Formula & Symmetry & Case & Theory & Remark & Result & experiment \\
\hline
BiSbSe$_2$Te & R3m, No. 160 & - & PET-OMat-S+D3(BJ) (machine-learned potential) & - & softest optical mode frequency at q = 0 (negative if unstable) 44.05 cm-1 & - \\
alpha-sodium disulfide & P$\bar{6}$2m, No. 189 & - & hybrid DFT (HSE06) & - & calculated E$_g$^dir 2.864 eV & - \\
ordered Ba$_{0.5}$Sr$_{0.5}$ZrO$_3$ & R3m, No. 160 & - & DFT (PBEsol) & - & calculated E$_g$^dir 3.301 eV & - \\
PtNiGe2 & Pmc21 & +1.2% uniaxial strain along [010] & DFT (PBEsol) & - & calculated band gap 0.00 eV & - \\
Pr$_2$O$_3$ (praseodymium(III) oxide) & P$\bar{3}$m1, No. 164 & -0.5% uniaxial strain along [0001] & DFT (PBEsol) & - & average volume per atom 14.5 Å^3/atom & unstrained Pr2O3 (P321): volume = 15.40 Å³/atom (diffraction) \\
ZrO2 & P42/nmc & - & hybrid DFT (HSE06) & - & calculated band gap 5.71 eV & band gap = 5.8 eV (tetragonal) \\
NbCrN$_2$ & P$\bar{6}$m2, No. 187 & on the lattice of NbVN2 & DFT (PBE) & - & total magnetic moment per atom 0.20 μ_B/atom & - \\
ordered Cd$_{0.625}$Mg$_{0.375}$Te & Cm, No. 8 & - & DFT (PBE) & - & average electron effective mass 0.10 mₑ & - \\
ordered Sc$_{0.5}$In$_{0.25}$Ga$_{0.25}$N & P2$_1$/m, No. 11 & -2.4% biaxial strain in the (001) plane & DFT (r2SCAN) & - & calculated E$_g$^dir 1.701 eV & - \\
Co$_2$Pd & P$\bar{3}$m1, No. 164 & - & DFT (PBEsol) & - & total magnetic moment per atom 1.25 μ_B/atom & - \\
rock-salt LiCl & Fm-3m & +3% biaxial strain in the (111) plane, other dimensions held & GW (G0W0 from LDA) & - & calculated band gap 8.76 eV & unstrained LiCl (rock salt, Fm-3m): band gap = 9.4 eV (mostly low-temperature values) \\
GaS (gallium(II) sulfide) & - & two-dimensional structure & DFT (PBE) & without LO-TO splitting & highest optical phonon frequency at Γ 357 cm-1 & - \\